| Compound | Space group | System | Theory | Remark | Result | observed |
|---|---|---|---|---|---|---|
| Li2Mn3GaO8 | R-3m | - | PBEsol | - | density of states within about 0.4 eV of the Fermi level 0.247 states/eV per atom; spin polarisation near the Fermi level -95.48 %; largest spin moment on one atom 2.508 μB | - |
| P2Se5 | Fdd2 | -2.4% biaxial strain in the (100) plane | HSE06 | - | calculated smallest direct gap 1.266 eV | - |
| MgZnO2 | R3m | +1.6% biaxial strain in the (0001) plane | PBEsol | - | calculated smallest direct gap 1.379 eV | MgZnO2 (alloy, P63mc): band gap 4.5 eV (film) |
| chalcopyrite BeSiN2 | - | +1.6% strain applied along the [001] axis | PBEsol | - | mean electron effective mass 0.38 m_e | - |
| β-cristobalite SiO2 | I-42d | +1% biaxial strain in the (001) plane | non-SCC DFTB (tight binding) | - | energy relative to the unstrained cell 0.344 meV/atom; mean in-plane stress, positive in tension 0.398 GPa | - |
| ScVF6 | No. 162 | - | PBE+D3(BJ) | - | density of states within about 0.2 eV of the Fermi level 0.819 states/eV per atom; spin polarisation near the Fermi level 100 %; largest spin moment on one atom 1.485 μB | - |
| LiAgSe | No. 129 | - | PBE0 | - | calculated band gap 1.67 eV | - |
| Au3Cu2Ag3 | P-4m2 | +3% biaxial strain in the (001) plane | PBE | - | strain normal to the (001) plane -4.519 % | - |
| KLaSn2O6 | No. 123 | +1.5% strain applied along the [001] axis | HSE06@PBE | - | calculated band gap 3.05 eV | - |
| Ba2TiSnO6 | No. 38 | +1.6% strain applied along the [100] axis | PBEsol | - | calculated band gap 2.11 eV | - |
| ordered Zr0.5Hf0.5C | No. 166 | in the ZrTaC2 lattice | PBEsol | - | lowest optical phonon at the zone centre (negative if imaginary) 186.0 cm⁻¹ | - |
| SrNbO2Se | P4/mmm | at 15 GPa | AM05 | - | volume 15.5 Å³/atom | - |
| HNiO2 | C2/m | - | LDA | doubtful: it includes the strain energy of another functional's geometry | formation energy -1.17 eV/atom | HNiO2 (phase not stated): formation enthalpy -391.2 kJ/mol (298 K) |
| PtOSe | P3m1 | on the lattice of PtOTe | rev-vdW-DF2 | - | mean distance to the nearest neighbour 2.347 Å; mean distance from the Se site to its 6 nearest neighbours 2.722 Å | - |
| LiZn4PBi2 | No. 123 | under 1.5 GPa | PBE | doubtful | density of states within about 0.2 eV of the Fermi level 0.142 states/eV per atom | - |
| ordered MoSe0.75S1.25 | No. 8 | -3.6% biaxial strain in (100), no Poisson relaxation | PBE+D3(BJ) | - | hole mass (harmonic mean over directions) 1.034 m_e; energy relative to the unstrained cell 42.46 meV/atom; mean in-plane stress, positive in tension -10.93 GPa | - |
| YTaO4 | No. 115 | in the InTaO4 lattice | HSE06@PBE | - | calculated smallest direct gap 4.841 eV | unstrained YTaO4 (C2/c): optical gap 5.0 eV (single crystal, absorption edge from Tauc plots of polarized transmittance) |
| Sc2InN3 | No. 139 | -0.75% strain applied along the [001] axis | SevenNet-0 (machine-learned potential) | without LO-TO splitting | highest zone-center phonon frequency 528 cm-1 | - |
| PbGeSi4 | No. 44 | - | PET-MAD-S 1.6 (machine-learned potential) | without LO-TO splitting | highest zone-center phonon frequency 466 cm-1 | - |
| Nb3Si | No. 82 | - | AM05 | - | density of states within about 0.4 eV of the Fermi level 0.820 states/eV per atom | - |
| W2Mo2GeSi7 | P4mm | +2.4% biaxial strain in the (001) plane | WC | - | density of states within about 0.4 eV of the Fermi level 0.128 states/eV per atom | - |
| LiPbH3 | No. 221 | in the LiBaH3 lattice | PBEsol | - | bulk modulus 26 GPa | - |
| Cs2AuMnCl6 | P-3m1 | at 2 GPa | PBEsol | - | density of states within about 0.2 eV of the Fermi level 0.476 states/eV per atom; spin polarisation near the Fermi level 59.18 %; largest spin moment on one atom 4.190 μB | - |
| BaSc2TiO6 | No. 155 | under 5 GPa | PBE+U | - | calculated smallest direct gap 2.293 eV | - |
| Pb3Ge3WO12 | No. 146 | (0001) plane strained biaxially by +1% | PBE | - | calculated smallest direct gap 3.762 eV | - |
| Co3TeO6 | No. 148 | - | CHGNet 0.3.0 (machine-learned potential) | doubtful: it relaxed to a cell whose proportions differ from the given one's by over 8% | shear modulus (Hill average) 17.43 GPa; Young's modulus (Hill average) 48.43 GPa; elastic constant C11 104.8 GPa; elastic constant C12 62.71 GPa; elastic constant C13 55.22 GPa; elastic constant C33 99.25 GPa | - |
| Sr2GaNbO6 | No. 123 | - | PBEsol | - | density 5.813 g/cm³; mean distance to the nearest neighbour 2.096 Å; lattice constant a 3.951 Å; lattice constant c 7.940 Å; mean distance from the Ga site to its 6 nearest neighbours 1.993 Å | - |
| Cs4Ge3S3 | No. 42 | - | PBEsol | - | calculated band gap 0.00 eV | - |
| Fe6PtCo | No. 123 | (110) plane strained biaxially by -3% | PBEsol | - | strain normal to the (110) plane 4.355 % | - |
| Pd2Ag7Cu3Sn4 | No. 6 | - | PBEsol | - | shortest distance from Pd to its first shell of neighbours 2.733 Å; longest distance from Pd to its first shell of neighbours 3.140 Å | - |
| Ba2NbZrO6 | No. 123 | - | PBEsol | - | lowest optical phonon at the zone centre (negative if imaginary) 82.46 cm⁻¹ | - |
| Ge4SSe2Te | No. 6 | +4.5% strain applied along the [010] axis | rev-vdW-DF2 | - | longest distance from Ge to its first shell of neighbours 2.790 Å; mean transverse strain -1.672 % | - |